Calculated properties

Ir₂Co₄AlGa₅ [I4/mmm, tetragonal] by SevenNet-l3i5 (machine-learned potential) => formation energy per atom -0.39 eV atom⁻¹
Al₃P₂As [C222, orthorhombic] by GFN1-xTB (tight binding) => lowest optical phonon frequency at Γ (imaginary shown as negative) 84.27 cm-1
ordered InP₀.₂As₀.₈ [I-4m2, tetragonal], (001) in-plane biaxial strain of +1.2% by GFN1-xTB (tight binding) => mean atomic volume 28.0 Å3/atom
Li₃NbO₄ [I4/mmm, tetragonal], P = 3 GPa by PET-OMAD-S (machine-learned potential) => mean atomic volume 8.6 Å3/atom [experiment: Li3NbO4 (C2/m) at ambient pressure: volume 9.48 Å³/atom (300 K, diffraction)]